Computed values

SrCaPtZn (F4̄3m) was studied in HSE06 (remark: without LO-TO splitting), where its highest optical phonon frequency at Γ equals 175 cm^-1.
L12 TaIr3 (Pm-3m) was studied in PBEsol (remark: without LO-TO splitting), where its highest optical phonon frequency at Γ equals 179 cm^-1.
Within PBEsol, MgScIrCu (F4̄3m) (remark: without LO-TO splitting) is found to have a highest optical phonon frequency at Γ of 303 cm^-1.
niobium subcarbide (P3̄m1) ([0001] axis strained uniaxially by -2.4%) was studied in PBEsol (remark: without LO-TO splitting), where its highest optical phonon frequency at Γ equals 639 cm^-1.
MgZn₂O₃ (Imm2) was studied in PBEsol (remark: without LO-TO splitting), where its highest optical phonon frequency at Γ equals 534 cm^-1.
Within HSE06, Ta₂AgAl (I4/mmm) (remark: without LO-TO splitting) is found to have a highest optical phonon frequency at Γ of 292 cm^-1.
Cd₂Mn₃SSe₄ (R3m) was studied in r²SCAN (remark: not the ground state; without LO-TO splitting), where its highest optical phonon frequency at Γ equals 309 cm^-1.
Within HSE06, NiAgAl (Cmcm) (lattice fixed to that of NiCuAl) (remark: without LO-TO splitting) is found to have a highest optical phonon frequency at Γ of 420 cm^-1.
Nb₄B₂SnO (P6̄m2) was studied in HSE06 (remark: without LO-TO splitting), where its highest optical phonon frequency at Γ equals 715 cm^-1.
Within r²SCAN, ruthenium monoboride (Immm) (remark: without LO-TO splitting) is found to have a highest optical phonon frequency at Γ of 800 cm^-1.
Within r²SCAN, KNbO3 (R-3) (remark: without LO-TO splitting) is found to have a highest optical phonon frequency at Γ of 787 cm^-1. When KNbO3 (orthorhombic perovskite, Amm2) is measured, the highest zone-centre phonon is 600 cm⁻¹ (ceramic, 300 K, Raman).
AuPd₂In (I4/mmm) was studied in PBEsol (remark: without LO-TO splitting), where its highest optical phonon frequency at Γ equals 186 cm^-1.
SnGe3S2Se2 (R3m) was studied in r²SCAN (remark: doubtful: it relaxed to a cell whose proportions differ from the given one's by over 8%; without LO-TO splitting), where its highest optical phonon frequency at Γ equals 272 cm^-1.
ZrMoS₄ (Pmmn) was studied in HSE06+D3(BJ) (remark: without LO-TO splitting), where its highest optical phonon frequency at Γ equals 430 cm^-1.
Au₂Pt (Immm) was studied in MACE-MPA-0 (machine-learned potential) (remark: without LO-TO splitting), where its highest optical phonon frequency at Γ equals 126 cm^-1.
Rb₂AuCuSe₂ (C2/m) ([001] axis strained uniaxially by -2%) was studied in PBEsol (remark: without LO-TO splitting), where its highest optical phonon frequency at Γ equals 319 cm^-1.
Within PBEsol, PbSn₂ZnS₄ (Cm) (+1.5% (100) biaxial strain) (remark: without LO-TO splitting) is found to have a highest optical phonon frequency at Γ of 311 cm^-1.
AlSbAs₂ (Cm) was studied in PBEsol (remark: without LO-TO splitting), where its highest optical phonon frequency at Γ equals 292 cm^-1.
Within PET-MAD-S 1.6 (machine-learned potential), Zr₂RuHg (P4/mmm) (remark: without LO-TO splitting) is found to have a highest optical phonon frequency at Γ of 220 cm^-1.
AgCu2Al4 (I4/mmm) was studied in MACE-MPA-0 (machine-learned potential) (remark: without LO-TO splitting), where its highest optical phonon frequency at Γ equals 342 cm^-1.
Within PBEsol, zinc(II) sulfide (P3m1) (remark: without LO-TO splitting) is found to have a highest optical phonon frequency at Γ of 339 cm^-1. In the lab, ZnS (F-43m) shows a highest zone-centre phonon of 277.5 cm⁻¹ (16 K, Raman scattering).
Sn₂PbGeSe₈ (P2/m) ([100]–[010] shear strain: +3%) was studied in rVV10 (remark: without LO-TO splitting), where its highest optical phonon frequency at Γ equals 182 cm^-1.
RbAu₃Si (R3m) was studied in PET-OMat-S (machine-learned potential) (remark: without LO-TO splitting), where its highest optical phonon frequency at Γ equals 269 cm^-1.
Nb₂Mo₃Al (R3̄m) was studied in HSE06 (remark: without LO-TO splitting), where its highest optical phonon frequency at Γ equals 489 cm^-1.
Ti6CuTe2 (P-62m) was studied in PBEsol (remark: without LO-TO splitting), where its highest optical phonon frequency at Γ equals 297 cm^-1.
lanthanum yttrium oxide (P3m1) was studied in PBEsol (remark: without LO-TO splitting), where its highest optical phonon frequency at Γ equals 492 cm^-1.
Sc₃Pt₂Al (Immm) (-1% (001) biaxial strain) was studied in HSE06 (remark: without LO-TO splitting), where its highest optical phonon frequency at Γ equals 370 cm^-1.
Ag₂CaPbBr₆ (R3) was studied in HSE06 (remark: without LO-TO splitting), where its highest optical phonon frequency at Γ equals 174 cm^-1.
Within PET-MAD-S 1.6 (machine-learned potential), CaRh₃InGe (P6̄m2) (remark: without LO-TO splitting) is found to have a highest optical phonon frequency at Γ of 262 cm^-1.
BaWO3 (Pm-3m) was studied in HSEsol (remark: without LO-TO splitting), where its highest optical phonon frequency at Γ equals 607 cm^-1.
Within PBE0, GaAlB₂P₄ (Pm) (-2.4% (100) biaxial strain) (remark: without LO-TO splitting) is found to have a highest optical phonon frequency at Γ of 773 cm^-1.
NbPO5 (P4/nmm) (+0.8% biaxial strain in the (100) plane) was studied in HSE06 (remark: without LO-TO splitting), where its highest optical phonon frequency at Γ equals 1184 cm^-1.